Simulation summary

Compound  Symmetry  Case  lab value  Theory  Remark  Result
monoclinic ordered GeS$_{0.5}$Se$_{0.5}$  P2$_1$/m  +1.2% biaxial strain in the (001) plane  unstrained GeS0.5Se0.5 (alloy, Pnma): band gap = 1.28 eV (optical absorption)  HSE06@PBE  -  calculated bandgap energy 1.7 eV
hexagonal ordered Sr$_{0.5}$Ca$_{0.5}$O  P$\bar{6}$m2  -1% uniaxial strain along [1-100]  -  DFT (PBE)  -  reciprocal of the direction-averaged inverse hole effective mass 0.811 mₑ
rhombohedral PtNi$_3$Al$_4$  R3  -  -  DFT (PBEsol)  -  mean atomic volume 13 A^3/atom
monoclinic CrMoN$_2$  Cc  -  -  DFT (r2SCAN)  doubtful: it includes the strain energy of another functional's geometry  enthalpy of formation -0.5 eV/atom
tetragonal Li$_2$ZnSnS$_4$  I$\bar{4}$2m  -1.5% uniaxial strain along [100]  unstrained Li2ZnSnS4 (Pc): band gap = 2.87 eV (powder, diffuse reflectance)  DFT (LDA)  -  calculated direct band gap 1.535 eV
delafossite AgAlO$_2$  R$\bar{3}$m  -  -  DFT (PBEsol)  -  lowest optical phonon frequency at Γ (imaginary shown as negative) 100.3 1/cm
cesium tetrachloroplatinate  P4/mmm  -  -  HSE06@PBE  -  calculated bandgap energy 3.6 eV
orthorhombic Nb$_2$Se$_5$  Pmmn  -  -  rev-vdW-DF2  -  electronic DOS in a window of about ±0.4 eV centered on the Fermi energy 0.336 states/eV per atom
WNbTe4  -  sheet  -  RPBE  -  electronic DOS in a window of about ±0.2 eV centered on the Fermi energy 0.634 states/eV per atom
Sb4S3Te3  C2/m  -2.4% uniaxial strain along [001]  -  DFT (LDA)  -  mean atomic volume 28 A^3/atom
monoclinic ordered Co$_2$Si$_{0.75}$Ge$_{0.25}$  Pm  -3% uniaxial strain along [010], other dimensions held  -  DFT (PBEsol)  doubtful: the average over energy may be far from the value at the Fermi level itself, and can even change the other way  electronic DOS in a window of about ±0.4 eV centered on the Fermi energy 0.969 states/eV per atom
rhombohedral CdNiTe$_2$  R$\bar{3}$m  -  -  PET-OMat-S (machine-learned potential)  -  Hill shear modulus 22.10 GPa; Young's modulus (Voigt–Reuss–Hill average) 58.53 GPa; elastic constant C$_{11}$ 93.31 GPa; elastic constant C$_{12}$ 30.15 GPa; elastic constant C$_{13}$ 44.36 GPa; elastic constant C$_{33}$ 75.42 GPa
tetragonal ordered TlCl$_{0.5}$Br$_{0.5}$  P4/mmm  -  -  PET-MAD-S 1.6 (machine-learned potential)  -  elastic constant C$_{44}$ 5.93 GPa; Poisson's ratio (Hill) 0.330; polycrystalline longitudinal sound velocity 2.176 km s⁻¹; S-wave velocity of the polycrystalline material 1.097 km s⁻¹; θ$_D$ from elastic constants 117.5 K
Cs2ScTlCl6  Fm-3m  +0.8% biaxial strain in the (001) plane  -  DFT (PBEsol)  -  density 3.651 g/cm³; mean nearest-neighbor separation 2.807 Å; minimum first-shell distance around Sc 2.465 Å; maximum distance from Sc to its first-shell neighbors 2.479 Å; ε$_⊥$ (normal to the (001) plane) -0.243 %
Sr6N2BiP  Fm-3m  -  -  DFT (PBE)  -  enthalpy of formation -0.8 eV/atom
hexagonal MnB$_2$  P6/mmm  -1.2% biaxial strain in the (11-20) plane  unstrained MnB2 (P6/mmm): density = 5.344 g/cm³ (X-ray); unstrained MnB2 (hexagonal, P6/mmm): a = 3.009, c = 3.037 Å  DFT (PBE)  not the ground state  a 2.961 Å; c 2.897 Å; density 5.728 g/cm³; mean nearest-neighbor separation 1.884 Å; minimum first-shell distance around Mn 2.232 Å; maximum distance from Mn to its first-shell neighbors 2.254 Å